Calculated properties

At the PET-OMat-S (machine-learned potential) level, Hf<sub>2</sub>Pd (I4/mmm, tetragonal) shows an elastic stiffness coefficient c<sub>44</sub> of 60.20 GPa, a Poisson's ratio from the Hill-averaged bulk and shear moduli of 0.351, a polycrystalline longitudinal elastic wave velocity v<sub>l</sub> of 3.785 km/s, a transverse sound velocity v<sub>t</sub> of the polycrystalline aggregate of 1.814 km/s and a θ<sub>D</sub> from elastic constants of 225.4 K. According to GGA-PBEsol, BaSrO<sub>2</sub> (R-3m, rhombohedral) (fixed BaHgO<sub>2</sub> cell) has an elastic stiffness coefficient c<sub>44</sub> of -64.81 GPa. At the PET-OMat-S (machine-learned potential) level, CdHgTe<sub>2</sub> (R3m, rhombohedral) shows an elastic stiffness coefficient c<sub>44</sub> of 11.65 GPa, a Poisson's ratio from the Hill-averaged bulk and shear moduli of 0.321, a polycrystalline longitudinal elastic wave velocity v<sub>l</sub> of 2.823 km/s, a transverse sound velocity v<sub>t</sub> of the polycrystalline aggregate of 1.448 km/s and a θ<sub>D</sub> from elastic constants of 145.3 K. According to PET-OMat-S (machine-learned potential), Hf<sub>6</sub>BSnSi (P-6, hexagonal) has an elastic stiffness coefficient c<sub>44</sub> of 88.60 GPa. At the PET-OMat-S (machine-learned potential) level, Ru<sub>2</sub>Co<sub>3</sub>Ni<sub>3</sub> (P-4m2, tetragonal) shows an elastic stiffness coefficient c<sub>44</sub> of 135.3 GPa. According to MACE-MPA-0 (machine-learned potential), TiSn<sub>3</sub>S<sub>8</sub> (R-3m, rhombohedral) has an elastic stiffness coefficient c<sub>44</sub> of 22.89 GPa, a Poisson's ratio from the Hill-averaged bulk and shear moduli of 0.267, a polycrystalline longitudinal elastic wave velocity v<sub>l</sub> of 4.581 km/s, a transverse sound velocity v<sub>t</sub> of the polycrystalline aggregate of 2.583 km/s and a θ<sub>D</sub> from elastic constants of 301.1 K. According to PET-OMAD-S (machine-learned potential), Sc<sub>2</sub>Pb<sub>2</sub>CP<sub>2</sub> (P-6m2, hexagonal) has an elastic stiffness coefficient c<sub>44</sub> of 9.23 GPa. According to PET-OMAD-S (machine-learned potential), Ga4C3 (R-3m) has an elastic stiffness coefficient c<sub>44</sub> of 81.94 GPa, a Poisson's ratio from the Hill-averaged bulk and shear moduli of 0.236, a polycrystalline longitudinal elastic wave velocity v<sub>l</sub> of 6.541 km/s, a transverse sound velocity v<sub>t</sub> of the polycrystalline aggregate of 3.846 km/s and a θ<sub>D</sub> from elastic constants of 549.0 K. According to MACE-MPA-0 (machine-learned potential), Li<sub>4</sub>WO<sub>4</sub> (I4/m, tetragonal) (remark: doubtful: it relaxed to a cell whose proportions differ from the given one's by over 8%) has an elastic stiffness coefficient c<sub>44</sub> of 38.60 GPa, a Poisson's ratio from the Hill-averaged bulk and shear moduli of 0.263, a polycrystalline longitudinal elastic wave velocity v<sub>l</sub> of 5.551 km/s, a transverse sound velocity v<sub>t</sub> of the polycrystalline aggregate of 3.150 km/s and a θ<sub>D</sub> from elastic constants of 461.4 K. According to PET-OMat-S (machine-learned potential), Fe<sub>3</sub>Co<sub>4</sub>Ni<sub>2</sub>Ge<sub>3</sub> (P-3m1, trigonal) has an elastic stiffness coefficient c<sub>44</sub> of 26.95 GPa, a Poisson's ratio from the Hill-averaged bulk and shear moduli of 0.420, a polycrystalline longitudinal elastic wave velocity v<sub>l</sub> of 4.760 km/s, a transverse sound velocity v<sub>t</sub> of the polycrystalline aggregate of 1.769 km/s and a θ<sub>D</sub> from elastic constants of 262.3 K. At the GGA-PBE level, Cd2SSe (R-3m) shows an elastic stiffness coefficient c<sub>44</sub> of 32.25 GPa, a Poisson's ratio from the Hill-averaged bulk and shear moduli of 0.303, a polycrystalline longitudinal elastic wave velocity v<sub>l</sub> of 4.123 km/s, a transverse sound velocity v<sub>t</sub> of the polycrystalline aggregate of 2.193 km/s and a θ<sub>D</sub> from elastic constants of 259.6 K. According to PET-OMat-S (machine-learned potential), KGdRu<sub>2</sub>S<sub>6</sub> (P4/mmm, tetragonal) has an elastic stiffness coefficient c<sub>44</sub> of 19.68 GPa, a Poisson's ratio from the Hill-averaged bulk and shear moduli of 0.380, a polycrystalline longitudinal elastic wave velocity v<sub>l</sub> of 4.982 km/s, a transverse sound velocity v<sub>t</sub> of the polycrystalline aggregate of 2.191 km/s and a θ<sub>D</sub> from elastic constants of 270.7 K. At the PET-MAD-S 1.6 (machine-learned potential) level, In<sub>2</sub>PSb (R3m, rhombohedral) shows an elastic stiffness coefficient c<sub>44</sub> of 20.90 GPa. At the PET-MAD-S 1.6 (machine-learned potential) level, HfNbC<sub>2</sub> (P4/mmm, tetragonal) shows an elastic stiffness coefficient c<sub>44</sub> of 139.2 GPa. According to GFN1-xTB (tight binding), In<sub>4</sub>PAs<sub>3</sub> (R3m, rhombohedral) has an elastic stiffness coefficient c<sub>44</sub> of 13.19 GPa, a Poisson's ratio from the Hill-averaged bulk and shear moduli of 0.372, a Vickers hardness (empirical model) of 2.370 GPa, a polycrystalline longitudinal elastic wave velocity v<sub>l</sub> of 3.787 km/s, a transverse sound velocity v<sub>t</sub> of the polycrystalline aggregate of 1.711 km/s and a θ<sub>D</sub> from elastic constants of 189.9 K. At the PET-OMat-S (machine-learned potential) level, Sr<sub>2</sub>CrVO<sub>6</sub> (P4/mmm, tetragonal) (remark: not the ground state) shows an elastic stiffness coefficient c<sub>44</sub> of 100.5 GPa, a Poisson's ratio from the Hill-averaged bulk and shear moduli of 0.217, a polycrystalline longitudinal elastic wave velocity v<sub>l</sub> of 7.279 km/s, a transverse sound velocity v<sub>t</sub> of the polycrystalline aggregate of 4.376 km/s and a θ<sub>D</sub> from elastic constants of 631.3 K. At the PET-OMat-S (machine-learned potential) level, Ti<sub>2</sub>BSn (P6<sub>3</sub>/mmc, hexagonal) shows an elastic stiffness coefficient c<sub>44</sub> of 81.72 GPa, a Poisson's ratio from the Hill-averaged bulk and shear moduli of 0.228, a polycrystalline longitudinal elastic wave velocity v<sub>l</sub> of 6.136 km/s, a transverse sound velocity v<sub>t</sub> of the polycrystalline aggregate of 3.642 km/s and a θ<sub>D</sub> from elastic constants of 475.0 K. According to MACE-MPA-0 (machine-learned potential), Ga<sub>3</sub>AlAsSb<sub>3</sub> (P3m1, trigonal) has an elastic stiffness coefficient c<sub>44</sub> of 23.43 GPa, a Poisson's ratio from the Hill-averaged bulk and shear moduli of 0.282, a Vickers hardness (empirical model) of 4.029 GPa, a polycrystalline longitudinal elastic wave velocity v<sub>l</sub> of 4.215 km/s, a transverse sound velocity v<sub>t</sub> of the polycrystalline aggregate of 2.322 km/s and a θ<sub>D</sub> from elastic constants of 252.6 K. According to SCAN, SnZrO3 (Pm-3m) (on the lattice of PbZrO3) has an elastic stiffness coefficient c<sub>44</sub> of 60.60 GPa, a Poisson's ratio from the Hill-averaged bulk and shear moduli of 0.298, a polycrystalline longitudinal elastic wave velocity v<sub>l</sub> of 6.764 km/s, a transverse sound velocity v<sub>t</sub> of the polycrystalline aggregate of 3.630 km/s and a θ<sub>D</sub> from elastic constants of 497.5 K. Experiment gives Rh (Fm-3m) a C44 of 184 GPa (single crystal), a Poisson's ratio of 0.26 (fcc, 298 K, annealed), a longitudinal speed of sound of 6 km/s (polycrystal), a transverse speed of sound of 3470 m/s and a Debye temperature of 512 K (compiled low-temperature limit). At the GGA-PBEsol level, Rh (elemental rhodium) shows an elastic stiffness coefficient c<sub>44</sub> of 216.6 GPa, a Poisson's ratio from the Hill-averaged bulk and shear moduli of 0.250, a polycrystalline longitudinal elastic wave velocity v<sub>l</sub> of 6.499 km/s, a transverse sound velocity v<sub>t</sub> of the polycrystalline aggregate of 3.751 km/s and a θ<sub>D</sub> from elastic constants of 520.8 K. According to MACE-MPA-0+D3(BJ) (machine-learned potential), Hf<sub>5</sub>SiN<sub>8</sub> (R-3m, rhombohedral) has an elastic stiffness coefficient c<sub>44</sub> of 78.52 GPa, a Poisson's ratio from the Hill-averaged bulk and shear moduli of 0.318, a polycrystalline longitudinal elastic wave velocity v<sub>l</sub> of 5.782 km/s, a transverse sound velocity v<sub>t</sub> of the polycrystalline aggregate of 2.985 km/s and a θ<sub>D</sub> from elastic constants of 432.9 K. At the EAM (force field) level, CoCuAl (P3m1) (remark: doubtful: it relaxed to a cell whose proportions differ from the given one's by over 8%) shows an elastic stiffness coefficient c<sub>44</sub> of 25.54 GPa. At the PBE+D3(BJ) level, ZrSe<sub>2</sub> (zirconium(IV) selenide) (P-3m1, trigonal) (P = 3 GPa) shows an elastic stiffness coefficient c<sub>44</sub> of 27.76 GPa and a Poisson's ratio from the Hill-averaged bulk and shear moduli of 0.232. According to MACE-MPA-0 (machine-learned potential), Fe<sub>7</sub>PtMnNi<sub>5</sub> (P4mm, tetragonal) has an elastic stiffness coefficient c<sub>44</sub> of 114.8 GPa, a Poisson's ratio from the Hill-averaged bulk and shear moduli of 0.288, a polycrystalline longitudinal elastic wave velocity v<sub>l</sub> of 5.551 km/s, a transverse sound velocity v<sub>t</sub> of the polycrystalline aggregate of 3.030 km/s and a θ<sub>D</sub> from elastic constants of 442.0 K.